DFT results

With BEEF-vdW, we obtain for Sr3As2P (space group P-62m) (remark: doubtful: it includes the strain energy of another functional's geometry) an enthalpy of formation of -1.10 eV/atom.

Calculations on hexagonal Zn6Ag5CuSr6 (space group P-62m, No. 189) with WC (remark: doubtful: it includes the strain energy of another functional's geometry) yield a formation energy referenced to the P-62m phases of SrAgZn and SrCuZn of -4.453 meV atom⁻¹.

With HSE06 hybrid DFT, we obtain for the (110) surface of PtCuAl (space group F-43m) (6.1 Å film) (remark: doubtful: it includes the strain energy of another functional's geometry) a surface energy of 1.12 J/m².

With r2SCAN meta-GGA, we obtain for a (11-20) slab of trigonal Ni5Pd (space group P-3m1, No. 164) (film 7.6 angstroms in thickness) an average DOS within approximately ±0.2 eV of the Fermi level of 1.026 states/eV per atom, an electron spin polarization in an energy window around EF of -70.05 % and a largest local spin magnetic moment μ_spin of 0.967 Bohr magnetons.

With N12, we obtain for Sb substituting for Sn (Sb_Sn) in antiperovskite SnCa3O (substituted fraction x = 1/8) (remark: doubtful) a total magnetic moment per cell of 0.001 Bohr magnetons and a largest local spin magnetic moment μ_spin of 0.000 Bohr magnetons.

Calculations on orthorhombic Ba2SO (space group Pnnm, No. 58) with MS-B86bl (remark: doubtful: it includes the strain energy of another functional's geometry) yield a formation energy referenced to the P63/mmc phases of BaO and BaS of 92.20 meV atom⁻¹.

Calculations on the (110) surface of Zr2Ag3 (space group I4/mmm) (7.1 Å film) with HSE06 hybrid DFT yield a work function of 3.90 eV.

With GW (G₀W₀@r²SCAN), we obtain for a neutral Te vacancy (site 2 of 2) in Li2In2STe3 (space group C2) (32-atom cell) a calculated maximum gap around the Fermi energy of 2.137 eV and a calculated electronic gap between occupied and empty levels of 2.137 eV.

Calculations on a neutral Co antisite on the Ni site (Co_Ni) (next to 8 Cu and 4 Ni) in tetragonal Cu4Ni3Co (space group P-4m2, No. 115) (32-site supercell, all Δμ = 0 relative to the elemental phases) with r2SCAN meta-GGA yield an E_f of 0.19 eV.

With DFT (PBEsol), we obtain for C substituting for N (C_N) (next to 3 Hf, 1 Sc and 2 Zr) in monoclinic ZrHf2ScN4 (space group P2/m, No. 10) (substituted fraction x = 1/16) a substitutional energy of 1.76 eV.

With HSE03, we obtain for P substituting for Cu in CuSiO3 (space group Pmma) (1 in 6) (remark: not the ground state; doubtful) a calculated maximum gap around the Fermi energy of 1.304 eV. In experiments on undoped CuSiO3 (dehydrated dioptase, R-3), the band gap is 3.52 eV (powder, 300 K, UV-VIS reflectance).

With r2SCAN meta-GGA, we obtain for rhombohedral ScLaO3 (space group R3c, No. 161) a Voigt–Reuss–Hill shear modulus of 78.43 GPa, a VRH Young's modulus of 197.1 GPa, a Voigt-Reuss-Hill Poisson ratio ν_VRH of 0.257, an isotropic aggregate VP of 6.464 km s⁻¹, a transverse acoustic velocity vT in polycrystalline form of 3.697 km s⁻¹ and a ΘD (elastic) of 514.6 K.

Calculations on a (100) slab of tetragonal ZnNiHf2N (space group P4/nmm, No. 129) (film 8.5 angstroms in thickness) with r2SCAN meta-GGA yield a nearest-neighbor distance averaged over all atoms of 2.315 Å, a distance between the top and bottom atomic planes of the slab of 7.551 Å and a shortest interatomic distance of 2.058 Å.

Calculations on a (11-20) slab of rhombohedral GaPdO2 (space group R-3m, No. 166) (film 8.8 angstroms in thickness) with DFT-LDA (remark: doubtful: it includes the strain energy of another functional's geometry) yield a surface energy of 1.55 J/m².

Calculations on Fe substituting for Ga (4-fold site) in Ga2Al4N3P3 (space group Cm) (1 in 4) with r²SCAN+rVV10 yield a calculated electronic gap between occupied and empty levels of 0.165 eV.

Calculations on a (100)-cut slab of NbNaK2Se4 (approximately 12 Å thick, indexed in the unit cell of the ordered structure) with HSE06 hybrid DFT yield a conduction band minimum below the vacuum level of 3.69 eV.